First-principles data

Crystal; Space group; Case; Method; Average volume per atom [Å3/atom]; lab value
orthorhombic ZnCd2SeTe2; Cmc2_1; -; HISS; 30.3; -
Au3Ag; Cmmm; -; r2SCAN; 17.4; -
orthorhombic Li5NBr2; Immm; -; PBEsol; 16.8; -
monoclinic Hg3NI3; Pm; -; r2SCAN; 31.7; -
trigonal PtHfSSe3; P3m1; +4.5% biaxial strain in the (0001) plane; rVV10; 24.6; -
hexagonal RhY; P6_3/mmc; -; MACE-MPA-0 (machine-learned potential); 22.9; RhY (Pm-3m): volume 19.77 Å³/atom (diffraction)
monoclinic In2Sr3As4; C2/m; -; PET-OMat-S (machine-learned potential); 31.2; -
orthorhombic ordered Sn0.125Ge0.125Si0.75; Pmm2; at 3 GPa; HSE06; 21.3; -